* P-phase NaNbO3: revTPSS mean atomic volume 12.1 Å3/atom; vs experiment: volume = 11.89 Å³/atom (diffraction)
* alpha-Cr: SCAN mean atomic volume 12.5 Å3/atom; vs experiment: volume = 11.99 Å³/atom (diffraction)
* C49 ZrSi2: optB88-vdW mean atomic volume 17.0 Å3/atom; vs experiment: volume = 16.79 Å³/atom (diffraction)
* Tl (P63/mmc): B3LYP mean atomic volume 33.3 Å3/atom; vs experiment: volume = 28.57 Å³/atom (297 K, diffraction)
* rock-salt ZrN: SCAN mean atomic volume 12.0 Å3/atom; vs experiment: volume = 11.99 Å³/atom (diffraction)
* K2Ce(PO4)2 (I41/amd): r2SCAN+D4 mean atomic volume 15.9 Å3/atom; vs experiment: volume = 15.86 Å³/atom (diffraction)
* tetragonal CoSb2O6 (P4_2/mnm): vdW-DF2 mean atomic volume 12.4 Å3/atom; vs experiment: volume = 11.14 Å³/atom (diffraction)
* tetragonal ZnF2: PBE+D3 mean atomic volume 12.0 Å3/atom; vs experiment: volume = 11.56 Å³/atom (293 K, diffraction)
* CuAl2-type FeGe2: r2SCAN+D3 mean atomic volume 14.0 Å3/atom
* Nb2CAs MAX phase: PBE+D3 mean atomic volume 14.0 Å3/atom
* tetragonal ScCu2 (I4/mmm): revPBE+D3 mean atomic volume 14.1 Å3/atom
* KAsSe2 (Cc): vdW-DF2 mean atomic volume 34.1 Å3/atom; vs experiment: KAsSe2 (P1): volume = 30.79 Å³/atom (diffraction)